At the PBEsol level, Ru4Nb3C6 (No. 166) shows a volume per atom of 11.2 A^3/atom.
According to EAM (force field), W2Pd2AgAu (Imma) (at 8 GPa) has a volume per atom of 15.8 A^3/atom.
At the SevenNet-0 (machine-learned potential) level, AgTlO2 (No. 166) shows a volume per atom of 17.1 A^3/atom.
At the r²SCAN+rVV10 level, VSn2TaO8 (No. 71) shows a volume per atom of 11.5 A^3/atom.
At the PBEsol level, Sn3SeTe2 (No. 164) shows a volume per atom of 29.4 A^3/atom.
According to MS-PBEl, Mg3Be2Se3Te2 (No. 160) (4 GPa) has a volume per atom of 19.4 A^3/atom.
According to r2SCAN, HfTaW2C4 (No. 12) (-0.8% biaxial strain parallel to (001)) has a volume per atom of 10.9 A^3/atom.
At the r2SCAN level, copper germanate (No. 14) (+3% biaxial strain parallel to (001)) shows a volume per atom of 10.7 A^3/atom. When unstrained CuGeO3 (Pmma) is measured, the volume is 11.98 Å³/atom (diffraction).
At the PET-OMat-S (machine-learned potential) level, Y4GaScN6 (No. 12) shows a volume per atom of 13.6 A^3/atom.
According to PBEsol, Ni7Zn3 (No. 12) (spin polarisation off) has a volume per atom of 11.0 A^3/atom.
At the PBEsol level, La2Au6Al (No. 164) (ε_[0001] = -1.6%, uniaxial) shows a volume per atom of 20.9 A^3/atom.
At the PBEsol level, CdHg2ZnS4 (No. 156) shows a volume per atom of 23.7 A^3/atom.